Simulation summary

We ran r2SCAN on RuPt (space group P-6m2) (+3% biaxial strain in the (11-20) plane) and found that its lattice constant a is 2.800 Å, its lattice constant c is 4.538 Å, its density is 16.42 g/cm³, its mean distance to the nearest neighbour is 2.686 Å, its shortest distance from Pt to its first shell of neighbours is 2.686 Å and its longest distance from Pt to its first shell of neighbours is 2.800 Å. When PtHgO2 (space group P21/c) (+2% uniaxial strain along [010]) is calculated with PBEsol, the lattice constant a is 4.940 Å, the lattice constant b is 4.553 Å, the lattice constant c is 5.393 Å, the density is 11.89 g/cm³, the mean distance to the nearest neighbour is 2.033 Å and the shortest distance from O to its first shell of neighbours is 1.994 Å. We ran PBE+U on Na₂FeGaF₇ (space group Imma) and found that its lattice constant a is 7.281 Å, its lattice constant b is 10.60 Å and its lattice constant c is 7.651 Å. We ran PBE on V₅Fe₃CoSb₄ (space group R3m) and found that its lattice constant a is 4.170 Å and its lattice constant c is 40.53 Å. When unstrained NiAl (Pm-3m) is measured, a = 2.887 Å (298 K) and the density is 5.86 g/cm³. We ran PBE on B2 NiAl (+1% uniaxial strain along [111]) and found that its lattice constant a is 2.898 Å, its density is 5.846 g/cm³, its mean distance to the nearest neighbour is 2.503 Å, its shortest distance from Al to its first shell of neighbours is 2.503 Å, its longest distance from Al to its first shell of neighbours is 2.530 Å and its mean transverse strain is -0.192 %. When Cd2MgZnS2Se2 (space group Fmm2) (-2.4% uniaxial strain along [010]) is calculated with PBE, the lattice constant a is 8.293 Å, the lattice constant b is 8.161 Å, the lattice constant c is 11.97 Å, the density is 4.401 g/cm³, the mean distance to the nearest neighbour is 2.468 Å and the shortest distance from Se to its first shell of neighbours is 2.475 Å. When TlInAsBr (space group Fmmm) (+1.5% biaxial strain in the (001) plane) is calculated with PBE, the lattice constant a is 7.362 Å, the lattice constant b is 11.40 Å, the lattice constant c is 12.13 Å, the density is 6.187 g/cm³, the mean distance to the nearest neighbour is 2.925 Å and the shortest distance from In to its first shell of neighbours is 2.676 Å. When Si6C5Ge (space group P3m1) is calculated with rev-vdW-DF2, the lattice constant a is 3.065 Å, the lattice constant c is 18.07 Å, the density is 3.404 g/cm³ and the mean distance to the nearest neighbour is 1.936 Å. We ran LDA on HfZr₆CN₆ (space group Cm) (+0.75% biaxial strain in the (100) plane) and found that its lattice constant a is 10.11 Å, its lattice constant b is 4.567 Å, its lattice constant c is 7.234 Å, its density is 8.250 g/cm³, its mean distance to the nearest neighbour is 2.253 Å and its shortest distance from Hf to its first shell of neighbours is 2.225 Å. We ran r2SCAN on Sc4InN5 (space group R-3m) (+3% biaxial strain in the (0001) plane) and found that its lattice constant a is 3.315 Å, its lattice constant c is 38.62 Å, its density is 4.944 g/cm³, its mean distance to the nearest neighbour is 2.297 Å, its shortest distance from In to its first shell of neighbours is 2.345 Å and its longest distance from In to its first shell of neighbours is 2.345 Å. As measured, Ta3Au (Pm-3n) has a = 5.22 Å (diffraction). When A15 Ta₃Au (space group Pm-3n) is calculated with PBEsol, the lattice constant a is 5.187 Å, the density is 17.61 g/cm³ and the mean distance to the nearest neighbour is 2.670 Å. As measured, MgTe (F-43m) has a = 6.42 Å (zincblende). As measured, MgTe (phase not stated) has a density of 3.86 g/cm³. When MgTe (space group F-43m) is calculated with PBEsol, the lattice constant a is 6.441 Å, the density is 3.777 g/cm³, the mean distance to the nearest neighbour is 2.789 Å and the shortest distance from Mg to another atom is 2.789 Å. When Al2SeS (space group P-6m2) (-0.75% biaxial strain in the (0001) plane) is calculated with PBE+D3(BJ), the lattice constant a is 3.610 Å, the lattice constant c is 16.09 Å, the density is 3.018 g/cm³, the mean distance to the nearest neighbour is 2.374 Å, the shortest distance from Al to its first shell of neighbours is 2.329 Å and the longest distance from Al to its first shell of neighbours is 2.571 Å. In the lab, Nb3Pt (Pm-3n) shows a = 5.154 Å (W3O type (cP8), polycrystal, X-ray diffraction) and a density of 11.5 g/cm³. We ran r2SCAN on Cr3Si-type Nb₃Pt and found that its lattice constant a is 5.168 Å, its density is 11.40 g/cm³, its mean distance to the nearest neighbour is 2.660 Å, its shortest distance from Pt to its first shell of neighbours is 2.889 Å and its longest distance from Pt to its first shell of neighbours is 2.889 Å. We ran r2SCAN on V4ZrCN4 (space group R3m) (at 7.5 GPa) and found that its lattice constant a is 2.959 Å, its lattice constant c is 36.15 Å, its density is 6.596 g/cm³, its mean distance to the nearest neighbour is 2.062 Å and its mean distance from the V site to its 6 nearest neighbours is 2.062 Å. In experiments on HfTiO4 (Pbcn), the density is 7.21 g/cm³. When HfTiO₄ (space group Pc) is calculated with PBEsol, the lattice constant a is 4.927 Å, the lattice constant b is 4.943 Å, the lattice constant c is 5.294 Å, the density is 7.534 g/cm³, the mean distance to the nearest neighbour is 1.910 Å and the β of the conventional cell is 96.83 °. We ran PBE on InGaAl₂N₄ (space group Cm) (+1.6% biaxial strain in the (001) plane) and found that its lattice constant a is 12.14 Å, its lattice constant b is 3.304 Å, its lattice constant c is 5.629 Å, its density is 4.927 g/cm³, its mean distance to the nearest neighbour is 1.957 Å and its shortest distance from Al to its first shell of neighbours is 1.898 Å. When AgGa₂ (space group P4/mmm) is calculated with PBE, the lattice constant a is 3.020 Å, the lattice constant c is 6.215 Å, the density is 7.247 g/cm³ and the mean distance to the nearest neighbour is 2.635 Å. Experimentally, TiO2 (Pbcn) has a = 4.531, b = 5.501, c = 4.906 Å (powder, on the paper's own axes). Experimentally, unstrained TiO2 (columbite TiO2-II, Pbcn) has a density of 4.33 g/cm³. We ran PBE on TiO₂-II (space group Pbcn) (-1% uniaxial strain along [010]) and found that its lattice constant a is 4.600 Å, its lattice constant b is 5.520 Å, its lattice constant c is 4.940 Å, its density is 4.229 g/cm³, its mean distance to the nearest neighbour is 1.881 Å and its shortest distance from Ti to its first shell of neighbours is 1.881 Å. We ran PBEsol on SrEuTi₂O₆ (space group Fm-3m) (at 3 GPa) and found that its lattice constant a is 7.734 Å, its density is 6.192 g/cm³, its mean distance to the nearest neighbour is 2.094 Å, its shortest distance from O to its first shell of neighbours is 1.934 Å, its longest distance from O to its first shell of neighbours is 1.934 Å and its change in volume is -1.513 %. When RbNiHfO4 (space group Imm2) is calculated with PBE+U, the lattice constant a is 6.061 Å, the lattice constant b is 9.103 Å and the lattice constant c is 10.26 Å. When WS₃ (space group P-42₁m) (at 0.5 GPa) is calculated with PBE+D3(BJ), the lattice constant a is 11.12 Å, the lattice constant c is 3.711 Å, the density is 4.057 g/cm³, the mean distance to the nearest neighbour is 2.174 Å, the shortest distance from S to its first shell of neighbours is 2.130 Å and the longest distance from S to its first shell of neighbours is 2.306 Å. When Pb2HgSe3 (space group P-3m1) (at 6 GPa) is calculated with PBE, the lattice constant a is 4.195 Å, the lattice constant c is 10.01 Å, the density is 9.275 g/cm³, the mean distance to the nearest neighbour is 2.918 Å, the shortest distance from Se to its first shell of neighbours is 2.849 Å and the longest distance from Se to its first shell of neighbours is 2.991 Å. Measurements on TiSi (orthorhombic, Pnma) find a density of 4.32 g/cm³ (theoretical density). We ran PBEsol on TiSi (space group Cmmm) and found that its lattice constant a is 3.607 Å, its lattice constant b is 4.131 Å, its lattice constant c is 3.790 Å, its density is 4.467 g/cm³, its mean distance to the nearest neighbour is 2.616 Å and its shortest distance from Si to its first shell of neighbours is 2.616 Å.